ordered In$_{0.5}$Ga$_{0.5}$Sb (P4/mmm, No. 123), [110] axis strained uniaxially by +1% by r²SCAN -> unit-cell parameter a 4.203 Å, density 6.765 g/cm³, longest Sb bond length in the first coordination shell 2.991 Å
Ga$_{3}$Al$_{2}$N$_{4}$Sb (Cm, No. 8), +1% (001) biaxial strain by GGA-PBEsol -> unit-cell parameter a 11.23 Å, lattice parameter b 3.260 Å, c lattice constant 8.440 Å, density 5.468 g/cm³, nearest-neighbor distance averaged over all atoms 2.016 Å, minimum first-shell distance around N 1.936 Å
Hf$_{4}$C$_{2}$AsS (P$\bar{6}$m2, No. 187) by r²SCAN -> unit-cell parameter a 3.401 Å, c lattice constant 12.19 Å, density 11.49 g/cm³, nearest-neighbor distance averaged over all atoms 2.399 Å
CHN$_{5}$O$_{3}$ (Cc, No. 9), [001] axis strained uniaxially by -0.8% by HSE06+D3 -> unit-cell parameter a 8.023 Å, lattice parameter b 9.173 Å, c lattice constant 6.264 Å, density 1.918 g/cm³, nearest-neighbor distance averaged over all atoms 1.221 Å, minimum first-shell distance around O 1.013 Å; vs experiment: CHN5O3 (Cc): a = 7.995, b = 9.14, c = 6.227 Å (single crystal, 173 K, single-crystal X-ray diffraction, on the paper's own axes)
Ni2CuSn (Fm-3m) by r²SCAN -> unit-cell parameter a 5.916 Å, density 9.612 g/cm³, nearest-neighbor distance averaged over all atoms 2.562 Å, minimum first-shell distance around Ni 2.562 Å, longest Ni bond length in the first coordination shell 2.562 Å; vs experiment: a = 5.932 Å (diffraction)
Au$_{2}$SnSb (P4/mmm, No. 123), [110] axis strained uniaxially by +0.8% by r²SCAN -> unit-cell parameter a 4.042 Å, c lattice constant 5.689 Å, density 11.33 g/cm³, nearest-neighbor distance averaged over all atoms 2.844 Å, minimum first-shell distance around Sn 2.844 Å, longest Sn bond length in the first coordination shell 2.871 Å
ordered La$_{3}$In$_{0.5}$Ga$_{0.5}$ (P$\bar{6}$m2, No. 187), 1 GPa by r²SCAN -> unit-cell parameter a 7.201 Å, c lattice constant 5.466 Å, density 6.888 g/cm³, nearest-neighbor distance averaged over all atoms 3.290 Å, minimum first-shell distance around Ga 3.312 Å, longest Ga bond length in the first coordination shell 3.604 Å
NiZnAs (F$\bar{4}$3m, No. 216) by GGA-PBEsol -> unit-cell parameter a 5.603 Å, density 7.513 g/cm³, nearest-neighbor distance averaged over all atoms 2.426 Å